Compound & Space group & Case & Theory & Remark & Result & expt. \\
\hline
(010)-oriented BaPI surface & Cc & 12.7-Å-thick slab & revPBE+D3(BJ) & doubtful: it includes the strain energy of another functional's geometry & surface energy σ -0.1 J/m^2 & - \\
(010)-oriented ZrNb$_2$ surface & Fmmm & 4.9-Å-thick slab & DFT-PBE & doubtful & density of states at the Fermi level 1.795 states/eV per atom & - \\
Sn3SeTe2 & P-3m1 & - & DFT-PBEsol & - & calculated highest occupied to lowest unoccupied eigenvalue gap 0.056 eV & - \\
PtBi$_2$ & P31m & neutral Bi vacancy (V$_\text{Bi}$) (site 2 of 3), 27 atoms/cell & DFT-r2SCAN & - & DOS near E$_F$ (about ±0.4 eV) 0.426 states/eV per atom & - \\
InGaS$_3$ & R32 & neutral Ga-on-In antisite defect (Ga$_\text{In}$), 30 atoms/cell & DFT-PBEsol & - & average displacement of first-nearest-neighbor atoms away from the defect site -0.098 Å; maximum displacement of a host atom from its unrelaxed position 0.119 Å & - \\
Nb$_3$Au$_2$ & - & (001) slab, approximately 8 Å thick, with Zn on the outermost Au sites & DFT-PBE & - & WF 4.4 eV & - \\
(010)-oriented Mg$_2$Zn$_4$S$_3$Te$_3$ surface & Cm & 6.2-Å-thick slab & DFT-PBEsol & - & CBM depth below vacuum 3.4 eV & - \\
WMoO$_6$ & Pmn2$_1$ & - & r²SCAN+rVV10 & - & length of lattice vector a 3.720 Å; lattice parameter b 13.76 Å; lattice parameter c 3.833 Å; calculated density 6.363 g cm⁻³; average distance from each atom to its closest neighbor 1.776 Å; average interlayer spacing 6.878 Å & - \\
Ti$_2$Ag & I4/mmm & - & DFT-PBE & - & DOS near E$_F$ (about ±0.2 eV) 0.717 states/eV per atom; mean Fermi speed 3.308 10⁵ m/s & - \\
In$_3$Al$_2$PAs$_4$ & R3m & - & DFT-PBEsol & doubtful: it includes the strain energy of another functional's geometry & ΔH$_f$ -0.3 eV atom⁻¹ & - \\
CrS2 & I-42d & - & DFT (LDA) & doubtful: it includes the strain energy of another functional's geometry & ΔH$_f$ -0.4 eV atom⁻¹ & - \\
Ti$_2$PtNiSi$_2$ & P2$_1$/m & - & DFT-PBEsol & - & V/N 14 Å3/atom & - \\
Zr$_2$CSn MAX phase & - & - & PET-OMAD-S (machine-learned potential) & - & ΔH$_f$ -0.9 eV atom⁻¹ & - \\
AsP & R3m & - & rev-vdW-DF2 & - & V/N 19 Å3/atom & - \\
B2 MgAg & Pm$\bar{3}$m & - & DFT-r2SCAN & - & V/N 18 Å3/atom & volume = 18.00 Å³/atom (diffraction) \\
SnSiGe$_2$ & P$\bar{4}$m2 & - & DFT-r2SCAN & - & length of lattice vector a 4.111 Å; lattice parameter c 5.861 Å & - \\
TiW & Cmmm & Ti-site Sc (Sc$_\text{Ti}$), site fraction 1/16 & DFT-PBEsol & - & length of lattice vector a 3.145 Å; lattice parameter b 4.512 Å; lattice parameter c 4.441 Å; average bond length at the dopant site (8 nearest neighbors) 2.778 Å; relative change in volume per atom 0.757 % & - \\
WMoSSe$_3$ & Cm & 2D slab, 2-layer & PBE+D3(BJ) & doubtful & effective mass of electrons 1.05 mₑ & - \\
SnS2 & Fd-3m & - & HSE06@PBE & - & calculated electronic band gap 2.0 eV & SnS2 (hexagonal, P-3m1): band gap = 2.3 eV \\
(10$\bar{1}$0)-oriented InAlO$_3$ surface & P6$_3$/mmc & 5.6-Å-thick slab & DFT-PBEsol & - & CBM depth below vacuum 4.5 eV & - \\
ZrTi2N3 & P2/m & neutral N vacancy (site 1 of 4), 24-atom cell & DFT-PBEsol & - & DOS near E$_F$ (about ±0.4 eV) 0.413 states/eV per atom & - \\
In$_3$GaO$_6$ & R3 & neutral In vacancy (V$_\text{In}$) (site 2 of 3), vs. pure elements, 40 atoms/cell & SevenNet-0 (machine-learned potential) & - & energy of formation 7.8 eV & - \\
(11$\bar{2}$0)-oriented HgZnTe$_2$ surface & P3m1 & 4.4-Å-thick slab & PET-MAD-S 1.6 (machine-learned potential) & - & surface energy σ 0.2 J/m^2 & - \\
Zn$_3$S$_2$Se & Cm & neutral S vacancy (V$_\text{S}$) (site 4 of 4), vs. pure elements, 36 atoms/cell & DFT-PBEsol & - & energy of formation 3.8 eV & - \\
(11$\bar{2}$0)-oriented trigonal LiNbO$_3$ surface & - & 10.1-Å-thick slab & optB86b-vdW & doubtful: it includes the strain energy of another functional's geometry & surface energy σ 1.3 J/m^2 & - \\
SnSi$_7$ & P$\bar{4}$3m & neutral Sn vacancy (V$_\text{Sn}$), Sn-rich limit, 64-atom supercell & DFT (LDA) & doubtful: it includes the strain energy of another functional's geometry & energy of formation 3.2 eV & - \\
(001)-oriented LiAg surface & I4$_1$/amd & 9.1-Å-thick slab & PET-MAD-S 1.6 (machine-learned potential) & - & surface energy σ 0.7 J/m^2 & - \\
(010)-oriented NbMnP surface & Pnma & 7.1-Å-thick slab & RPBE & - & WF 4.2 eV & - \\
Ge7Si & Pmm2 & neutral Si vacancy, under +3% of biaxial strain in the (100) plane ({110} on the underlying cubic axes), 32-atom cell, Si-rich & DFT-PBE & doubtful: it includes the strain energy of another functional's geometry & energy of formation 2.4 eV & - \\
InGa2SbAs2 & P3m1 & neutral H interstitial, 24-atom cell & DFT-PBEsol & - & maximum displacement of a host atom from its unrelaxed position 0.476 Å & - \\
W2MoS5Se & Cm & sheet, 2 layers & PBE+D3(BJ) & - & calculated direct gap E$_g$,dir 1.595 eV & - \\
GeSi$_3$O$_8$ & P2/m & Si-site Bi (Bi$_\text{Si}$) (site 2 of 2), site fraction 1/12 & DFT-PBE & doubtful & energy of substitution 8.4 eV & - \\